First-principles data

Compound & Symmetry & Case & expt. & Functional & Remark & Result \\
\hline
Ni2O(PO4) & Pnma & - & - & r2SCAN & the magnetic order is undecided & site magnetic moment (max.) 1.70 Bohr magnetons; μ_0M_s 0.14 T; absolute DOS spin polarization at E$_{F}$ 94 %; magnetic energy difference ΔE = E$_{other}$ − E$_{FM}$ (lowest-energy other order) -2 meV per magnetic atom \\
orthorhombic Ca$_{3}$PtBi$_{2}$ & Pnma & neutral vacancy on the calcium sublattice, Ca-rich & - & r2SCAN & - & E$_{form}$ 2.53 eV \\
trigonal Gd$_{2}$AsI$_{2}$ & P$\bar{3}$m1 & - & - & r²SCAN+rVV10 & - & interlayer sliding barrier 1.22 meV Å⁻² \\
monoclinic Sc$_{2}$GeTe$_{4}$ & C2/m & - & - & r2SCAN & - & formation energy -1.00 eV atom⁻¹ \\
orthorhombic Sr$_{2}$AlGe$_{3}$ & Pnma & - & - & PBEsol & - & D$_{calc}$ 4.67 g/cm^3; decomposition energy (negative if stable) 13 meV/atom; density of states at the Fermi level 0.27 per eV per atom \\
orthorhombic LaAuAl & Pnma & neutral vacancy on the lanthanum sublattice, La-rich & - & r2SCAN & - & E$_{form}$ 2.49 eV \\
triclinic Hg$_{8}$Zn$_{3}$ReTe$_{12}$ & P1 & (10$\bar{1}$) facet & - & r²SCAN+rVV10 & - & specific surface energy 0.33 J m-2 \\
Mg2CoGa3 & P63/mmc & - & - & r2SCAN & - & formation energy -0.16 eV atom⁻¹ \\
orthorhombic SrHfO$_{3}$ & Cmcm & - & SrHfO3 (Pnma): band gap = 6.1 eV (film, spectroscopic ellipsometry) & HSE06 & - & calculated lowest direct bandgap 5.66 eV \\
rhombohedral BaPb(BO$_{3}$)$_{2}$ & R$\bar{3}$ & (10$\bar{1}$4) facet & - & r2SCAN & - & ionization potential 6.05 eV \\
hexagonal Hf$_{5}$Si$_{3}$N & P6$_{3}$/mcm & (11$\bar{2}$2) facet & - & r2SCAN & - & r2SCAN E$_{ads}$(H$_{2}$O, molecular) -1.05 eV \\
monoclinic LiMnO2 & C2/m & - & - & r²SCAN+U & - & bulk elastic modulus 111 GPa \\